Simulation summary

Au2In [I4/mcm], (101) surface, 6.8 Å film | PBEsol | D(E) averaged from about 0.2 eV below to about 0.2 eV above EF: 0.278 states/eV per atom
TaCu, (101) film, about 10 Å thick ({221} on the underlying cubic axes), with Ag for the outermost Cu | PBEsol | D(E) averaged from about 0.2 eV below to about 0.2 eV above EF: 0.758 states/eV per atom
Y2ZrCo2(100) surface [Immm], 5.6 Å slab | PBEsol | computed energy gap: 0.00 eV
CaPtZnAl2 [I4mm], point defect Mg_Zn, 1 of 9 replaced | r2SCAN | length of lattice vector a: 4.176 Å | c lattice constant: 11.06 Å | mean distance between the dopant and its 5 nearest neighbours: 2.770 Å | change in average atomic volume: 1.151 %
NaBeP [P-6m2], point defect Al_Be, 12.5% Al doping | DSH (remark: doubtful: the cells may be in different spin or electronic states, so their differences needn't come from the stated change) | computed widest DOS gap near the Fermi level EF: 0.967 eV
Au8Ag(110) surface [I4/mmm], 12.2 Å slab | LDA | D(E) averaged from about 0.2 eV below to about 0.2 eV above EF: 0.294 states/eV per atom
GdSI, point defect Cl_S in a sheet, 1 of 12 replaced | HISS | E_vac − E_VBM: 3.87 eV
CoNi4Si10 [I4/m] | SevenNet-l3i5 (machine-learned potential) | G_Hill: 23.93 GPa | Young's modulus (Voigt–Reuss–Hill average): 68.48 GPa | C11: 190.9 GPa | C12: 149.3 GPa | C13: 154.9 GPa | C33: 184.9 GPa
NbMoS2Se2 [Cm], isolated sheet, layer number N = 1 | rVV10 | cleavage energy Ecl: 0.51 J/m^2
Rb(001) surface [I4/mmm], 5.3 Å slab | r2SCAN | work function: 1.93 eV; vs measured: Rb (bcc, Im-3m): work function = 2.09 eV
Ca2Ir2GaSi [P4mm], neutral point defect H_i, 24-atom supercell, referenced to the pure elements | r2SCAN-L (remark: doubtful: it includes the strain energy of another functional's geometry) | defect formation enthalpy ΔHf: -0.45 eV
Zn2Mo3O8 [P63mc] | r2SCAN+rVV10 (remark: doubtful: this method may have relaxed the cell to another structure than the given one) | computed widest DOS gap near the Fermi level EF: 0.874 eV | computed HOMO-LUMO energy gap ΔEHL: 0.874 eV; vs measured: band gap = 1.55 eV (single crystal, photoelectrochemical photocurrent spectrum)